## YbVO4 (space group I41/amd)
DFT (r2SCAN) results
lattice constant a: 7.039 Å
lattice constant c: 6.226 Å
experimental value: a = 7.034, c = 6.243 Å (tetragonal)

## bytízite (Cu₃SbSe₃)
DFT (PBEsol) results
calculated least direct gap: 0.56 eV

## Mo2S3 (space group P21/m)
HSEsol results
calculated band gap: 0.0 eV

## B20 rhenium monosilicide
DFT (r2SCAN) results
cohesive energy: 6.40 eV per atom

## β-tripotassium hexafluoroaluminate
vdW-DF2 results
formation energy: -3.5 eV per atom
experimental value: K3AlF6 (I41/a): formation enthalpy = -3330 kJ/mol (298 K, thermochemical tables)

## BaHgS₂ (space group Pmc2₁)
DFT (PBE) results
volume: 29 Å³ per atom
experimental value: volume = 27.86 Å³/atom (296 K, diffraction)

## Mn₃Sn (space group P6₃/mmc)
SCAN, Reuss's bound, as under hydrostatic pressure results
bulk modulus: 41 GPa
experimental value: bulk modulus = 64.5 GPa (hexagonal kagome, antiferromagnetic, single crystal, 300 K, resonant ultrasound spectroscopy)

## hcp zirconium
BLYP results
lattice constant a: 3.267 Å
lattice constant c: 5.230 Å
experimental value: a = 3.23, c = 5.14 Å (hcp, 298 K)

## monoclinic boron trisulfide
rev-vdW-DF2 results
lattice constant a: 3.928 Å
lattice constant b: 10.744 Å
lattice constant c: 18.676 Å
cell angle β: 98.10 degrees

## β-plumbic oxide
DFT (PBE) results
volume: 15 Å³ per atom
experimental value: volume = 13.87 Å³/atom (diffraction)

## β-HfB₂O₅
DFT (r2SCAN) results
cohesive energy: 7.14 eV per atom

## Ru2TiGe (space group Fm-3m)
DFT (r2SCAN) results
cohesive energy: 6.04 eV per atom

## β-beryllium diiodide
DFT (PBE) results
remark: it relaxed far from the starting structure
formation energy: -0.6 eV per atom
experimental value: BeI2 (phase not stated): formation enthalpy = -188.7 kJ/mol (298 K)

## potassium red bronze (KMo₃O₉)
PBE0 results
spin moment of Mo: 0.00 μB

## KSb₅S₈ (space group Pc), structure relaxed with r2SCAN+rVV10
hybrid DFT (HSE06) results
calculated least direct gap: 2.22 eV
experimental value: optical gap = 1.82 eV (crystalline)

## XA-type Fe₂CoSi
vdW-DF-cx results
lattice constant a: 5.549 Å
experimental value: a = 5.64 Å (polycrystal, 295 K, powder X-ray diffraction)

## α-magnesium dihydride
r2SCAN+D4 results
formation energy: -0.3 eV per atom
experimental value: formation enthalpy = -76.1 kJ/mol

## colquiriite-type lithium strontium hexafluoroaluminate
DFT (LDA) results
isotropic shear modulus: 33.2 GPa
isotropic Young's modulus: 86.5 GPa
isotropic Poisson's ratio: 0.302
elastic constant C11: 113 GPa
elastic constant C12: 47.3 GPa
elastic constant C13: 55.6 GPa
experimental value: Young's modulus = 109 GPa (trigonal, 300 K)

## rutile MgF2 (space group P42/mnm)
vdW-DF-cx results
isotropic shear modulus: 50.3 GPa
isotropic Young's modulus: 128 GPa
isotropic Poisson's ratio: 0.270
elastic constant C11: 127 GPa
elastic constant C12: 82.7 GPa
elastic constant C13: 56.9 GPa
experimental value: shear modulus = 54.7 GPa, Young's modulus = 114 GPa (298 K, Irtran 1), Poisson's ratio = 0.269, C11 = 138 GPa (single crystal), C12 = 89.5 GPa (sellaite, single crystal), C13 = 61.5 GPa (tetragonal, single crystal, 298 K)

## chromium(III) oxide chloride (space group Pmmn)
vdW-DF2 results
isotropic shear modulus: 27.4 GPa
isotropic Young's modulus: 67.5 GPa
isotropic Poisson's ratio: 0.231
elastic constant C11: 147 GPa
elastic constant C12: 30.0 GPa
elastic constant C13: 14.2 GPa

## monoclinic cadmium metasilicate
DFT (r2SCAN) results
cohesive energy: 5.22 eV per atom

## cubic perovskite barium zirconium oxide, structure from r2SCAN relaxation
AFQMC results
cohesive energy: 6.89 eV per atom

## YCu₂ (space group Imma)
r2SCANh results
bulk modulus: 84 GPa

## B2 YMg (space group Pm-3m)
B3LYP results
bulk modulus: 43 GPa
experimental value: bulk modulus = 42 GPa (Voigt average from measured stiffnesses)

## BaCuSeF (space group P4/nmm)
DFT (r2SCAN) results
formation energy: -2.3 eV per atom

## NaCl-type hafnium(IV) carbide
rev-vdW-DF2 results
formation energy: -1.0 eV per atom
experimental value: formation enthalpy = -219 kJ/mol, or -1.13 eV/atom (NaCl type)

## inverse spinel diiron nickel tetraoxide (space group Imma)
DFT (LDA) results
remark: the same as without the splitting, since it is a metal in LDA
highest phonon at Γ with LO-TO splitting: 652 cm⁻¹

## LuCd₄O(BO₃)₃ (space group Cm)
optB86b-vdW results
formation energy: -2.1 eV per atom

## AlB2-type chromium diboride (space group P6/mmm)
DFT (r2SCAN) results
formation energy: -0.4 eV per atom
experimental value: formation enthalpy = -119.4 kJ/mol, or -0.4125 eV/atom (298 K, solute-solvent drop calorimetry)

## La₁₀OSe₁₄ (space group I4₁/acd)
hybrid DFT (HSE06) results
calculated least direct gap: 2.33 eV

## strontium monoaluminate (space group P2₁)
HSEsol results
formation energy: -3.2 eV per atom
experimental value: formation enthalpy = -2340.5 kJ/mol (298 K)

## CdCl2-type nickelous chloride (space group R-3m)
DFT (PBE) results
remark: in its own antiferromagnetic order
magnetic moment: 0.0 μB per atom